Computed values

[DFT (PBEsol)] Sn4Zn2S3Se3 (space group C2/m), 1.5 GPa: V/N = 21.8 Å3/atom
[HSE06+D3] C3H9ClSn (space group P21/m), at 1 GPa: calculated band-gap energy = 6.16 eV
[N12] CuSn2Sb3 (space group Cc) (remark: doubtful: it includes the strain energy of another functional's geometry): formation energy = 0.04 eV atom⁻¹
[r2SCAN meta-GGA] InGaN2 (space group R-3m) (remark: without LO-TO splitting): top zone-centre optical mode = 591 cm-1
[DFT (PBEsol)] CaV3O8 (space group C2/m): V/N = 13.2 Å3/atom
[r2SCAN meta-GGA] Li9NSe3 (space group Pm-3m): electron effective mass = 0.35 m_0
[DFT (PBEsol)] Sr2PtAuGa12 (space group I4/mmm): V/N = 19.4 Å3/atom
[HSE06 hybrid DFT] FeRh4AuGa2 (space group P4/mmm), -3% biaxial strain in the (001) plane: calculated band-gap energy = 0.00 eV
[rMS-RPBEl] Si2Ge (space group P63/mmc) (remark: doubtful: it includes the strain energy of another functional's geometry): formation energy = 0.56 eV atom⁻¹
[PET-MAD-S 1.6 (machine-learned potential)] Ag2HgZrS2Te2 (space group C2): formation energy = -0.54 eV atom⁻¹
[r2SCAN meta-GGA] HfV2N (space group P4/nmm): V/N = 12.7 Å3/atom
[r²SCAN+rVV10] PtVMoS6 (space group Cm): mean density of states in a window of roughly ±0.2 eV centred on EF = 0.344 states/eV per atom
[DFT-LDA] Hf4MgC2As (space group P-6m2), +1.6% strain along [0001], no Poisson relaxation: mean density of states in a window of roughly ±0.2 eV centred on EF = 0.619 states/eV per atom
[DFT (PBEsol)] Ag3Cl5 (space group C2/m), +3% uniaxial deformation along [010]: mean density of states in a window of roughly ±0.2 eV centred on EF = 0.273 states/eV per atom, elastic strain energy = 1.050 meV/atom, tension-positive uniaxial stress = 0.578 GPa
[PET-OMat-S (machine-learned potential)] SnSi8C (space group R3m), -2.4% uniaxial strain along [11-20]: V/N = 19.4 Å3/atom
[HSE06 hybrid DFT] MgCd3SSe3 (space group P3m1), -4.5% biaxial strain in the (0001) plane, other dimensions held: calculated band-gap energy = 2.09 eV
[DFT-LDA] Ca2AlNbO6 (space group Fm-3m): G_VRH = 115.1 GPa, Young's modulus (Voigt–Reuss–Hill average) = 289.9 GPa, elastic tensor component C11 = 371.9 GPa, elastic tensor component C12 = 115.0 GPa, elastic tensor component C44 = 107.0 GPa
[r²SCAN+D3(BJ)] C4H10N12O8 (space group C2/c), at 3 GPa: maximum first-shell O–neighbour separation r_max = 1.459 angstrom, volume change = -12.12 %
[DFT (PBEsol)] Ti4O5 (space group I4/m), +3% uniaxial strain along [001]: mean density of states in a window of roughly ±0.2 eV centred on EF = 0.396 states/eV per atom, elastic strain energy = 11.87 meV/atom, tension-positive uniaxial stress = 12.45 GPa
[DFT-LDA] WNb3S7Te (space group Pm): mean density of states in a window of roughly ±0.4 eV centred on EF = 0.611 states/eV per atom
[HSE06 hybrid DFT] ScO2 (space group Fm-3m): mean density of states in a window of roughly ±0.2 eV centred on EF = 0.878 states/eV per atom, average vF = 3.137 10⁵ m/s, ΔE relative to C2/m = 623.3 meV/atom
[PET-OMat-S (machine-learned potential)] RuIr4Ni5 (space group P3m1): elastic tensor component C44 = 74.37 GPa, Poisson's ratio (Voigt–Reuss–Hill average) = 0.321, polycrystalline longitudinal elastic wave velocity vl = 5.092 km s⁻¹, transverse sound velocity vt of the polycrystalline aggregate = 2.614 km s⁻¹, ΘD (elastic) = 371.6 K
[DFT (PBEsol)] TiZnIn2 (space group P4/mmm): elastic tensor component C13 = 60.10 GPa, elastic tensor component C33 = 167.4 GPa, elastic tensor component C44 = 55.45 GPa, Poisson's ratio (Voigt–Reuss–Hill average) = 0.257, polycrystalline longitudinal elastic wave velocity vl = 4.660 km s⁻¹, transverse sound velocity vt of the polycrystalline aggregate = 2.667 km s⁻¹
[PET-OMat-S (machine-learned potential)] Ni3Cd (space group I4/mmm): bulk modulus = 154 GPa
[LC-ωPBE] KGdSSe (space group R3m): calculated band-gap energy = 7.40 eV
[r2SCAN meta-GGA] CuNi2IO6 (space group R3): mean density of states in a window of roughly ±0.2 eV centred on EF = 0.299 states/eV per atom, spin polarization ratio near the Fermi energy = -75.21 %, maximum atom-resolved spin moment = 1.671 μ_B
[r2SCAN meta-GGA] FeCo4Ga5 (space group P4/mmm) (remark: doubtful: two programs disagree under PBEsol): optical extinction coefficient at a wavelength of 589 nm = 2.642, 193 nm refractive index = 2.657
[HSE06 hybrid DFT] La3Pd4Cu4 (space group Immm), +1.5% uniaxial strain along [100], other dimensions held: mean density of states in a window of roughly ±0.4 eV centred on EF = 0.360 states/eV per atom, elastic strain energy = 1.836 meV/atom, tension-positive uniaxial stress = 1.978 GPa
[r2SCAN meta-GGA] MgHg3S4 (space group R3m), +1.5% biaxial strain in the (11-20) plane: elastic strain energy = 2.915 meV/atom, mean in-plane normal stress in the tension-positive convention = 1.275 GPa
[PET-MAD-S 1.6 (machine-learned potential)] ScInS2 (space group P-3m1) (remark: without LO-TO splitting): top zone-centre optical mode = 311 cm-1
[DFT-LDA] Cr3Zn3O8 (space group R-3m), parallel magnetic moments: maximum atom-resolved spin moment = 2.139 μ_B
[HSE06+D3(BJ)] HgBrI (space group Cmc21), 4 GPa: calculated band-gap energy = 1.88 eV; vs observed: HgBrI (alloy, Cmc21) at ambient pressure: band gap = 2.7 eV (approximate absorption edge from UV-vis diffuse reflectance)